PbGeO3 in #8 by LDA → volume 14 Å³ per atom [expt.: PbGeO3 (R-3): volume 17.08 Å³/atom (293 K, diffraction)]
Sb2SeTe2 in #11 by PBE → volume 33 Å³ per atom [expt.: Sb2SeTe2 (R-3m): volume 30.32 Å³/atom (302 K, diffraction)]
BaSrHf2O6 in #123 by SevenNet-l3i5 (machine-learned potential) → volume 15 Å³ per atom
ordered Ta0.25Nb0.75 in #225 by PET-MAD-S 1.6 (machine-learned potential) → volume 18 Å³ per atom
Si-I by LDA → volume 20 Å³ per atom [expt.: volume 20.02 Å³/atom (300 K, diffraction)]
Ge2Sb2Te5 in #8 by PBEsol → volume 30 Å³ per atom
In2GaAl2As5 in Cm by PET-MAD-S 1.6 (machine-learned potential) → volume 25 Å³ per atom
Se3S in #229 by PBEsol+D3(BJ) → volume 20 Å³ per atom
ordered SnS1.5Se0.5 in #6 by PBE+D3(BJ) → volume 23 Å³ per atom
In3P2Sb in I-4m2 by PET-OMAD-S (machine-learned potential) → volume 28 Å³ per atom
SiGe5N8 in Pm by PBEsol → volume 12 Å³ per atom
NiCuAl in #107 by PBE → volume 12 Å³ per atom
Pb2SnS2Se in #5 by PBEsol → volume 26 Å³ per atom
BaSrTi2O6 in #225 by r2SCAN → volume 12 Å³ per atom
InGaPAs in #24 by SevenNet-0 (machine-learned potential) → volume 25 Å³ per atom
Mo3WPt6Au6 in I4mm by PBE → volume 17 Å³ per atom